When ilmenite-type VCuO3 (space group R-3) is calculated with DFT-PBEsol, the volume is 9.7 Å3/atom.
We ran PET-OMAD-S (machine-learned potential) on BeHgMgS3 (space group Imm2) (biaxially strained by -1.5% in the (001) plane) and found that its volume is 19.9 Å3/atom.
We ran DFT-r2SCAN on L12 Pt3Pb (space group Pm-3m) and found that its formation energy is -0.12 eV atom⁻¹.
When Ga2BN2As (space group Imm2) is calculated with DFT-PBEsol, the highest phonon frequency at q = 0 for the cell used in the calculation is 828.1 1/cm.
When TaW2Nb (space group Pm) is calculated with PET-OMAD-S (machine-learned potential), the formation energy is -0.04 eV atom⁻¹.
When unstrained CuScO2 (R-3m) is measured, the volume is 12.75 Å³/atom (diffraction). When delafossite CuScO2 (space group R-3m) (biaxially strained by +1.5% in the (11-20) plane) is calculated with PBEsol+U, the volume is 12.8 Å3/atom.
When CaVZnF6 (space group P312) (+3.6% biaxial strain in the (0001) plane, other dimensions held) is calculated with DFT-r2SCAN, the magnetic moment is 0.33 μB/atom.
When Al5W (space group R32) (+2.4% [1-100] uniaxial strain) is calculated with EAM (force field) (remark: doubtful: it relaxed to a cell whose proportions differ from the given one's by over 8%), the lowest optical phonon frequency at Γ (imaginary shown as negative) is 61.11 1/cm.
We ran DFT-HSE06 on Si3Ge3N8 (space group R-3m) (cell parameters taken from Zr3Si3N8) (remark: without LO-TO splitting) and found that its highest Γ-point phonon frequency is 737 1/cm.
We ran DFT-HSE06 on chalcopyrite-type CuPN2 and found that its volume is 9.6 Å3/atom.
We ran DFT-PBEsol on Ni4Nb4SiGe3 (space group I4mm) and found that its longitudinal wave velocity of the polycrystalline aggregate is 6.210 km s⁻¹, its aggregate shear-wave velocity V_S is 3.253 km s⁻¹ and its elastic Debye temperature θ_D is 451.0 K.
We ran MS2 on Heusler Pd2LiGe (space group Fm-3m) and found that its electronic DOS in a window of about ±0.2 eV centered on the Fermi energy is 0.445 states/eV per atom and its mean Fermi velocity ⟨v_F⟩ is 7.184 10⁵ m/s.